Simulation summary

La4YAu5 [P4/mmm], (101) surface, 14.4 Å film | SevenNet-0 (machine-learned potential) | E_surf 0.72 J/m2
Ga5N2P2As [Imm2] | PET-MAD-S 1.6+D3(BJ) (machine-learned potential) | bulk modulus B0 112 GPa
Pt3NiO8 [R-3m], 2D slab, 2-layer | r²SCAN+rVV10 | VBM depth below vacuum 7.55 eV
VTe4 [P4/nbm], 2D slab, layer number N = 1 | DFT-LDA | workfunction 5.22 eV
Rb2InBiBr6 [R3], Sr substituting for Rb (site 1 of 2), 1 in 6 | r2SCAN meta-GGA | total magnetization of the cell 1 Bohr magnetons | maximum atom-resolved spin moment 0.387 Bohr magnetons
SiO2 [Fd-3m] | GGA-PBEsol | cell volume per atom 17.1 Å³/atom [expt.: volume = 15.04 Å³/atom (diffraction)]
LaNiRuGe2 [I-4m2], Ge_Ni× center, 25-atom host supercell, chemical potentials taken from the elemental phases | vdW-DF-C09 (remark: doubtful: it includes the strain energy of another functional's geometry) | energy of formation 1.27 eV
HfRu2Si2 (100) [I4/mmm], thickness t = 8.1 Å | r²SCAN-L | workfunction 4.70 eV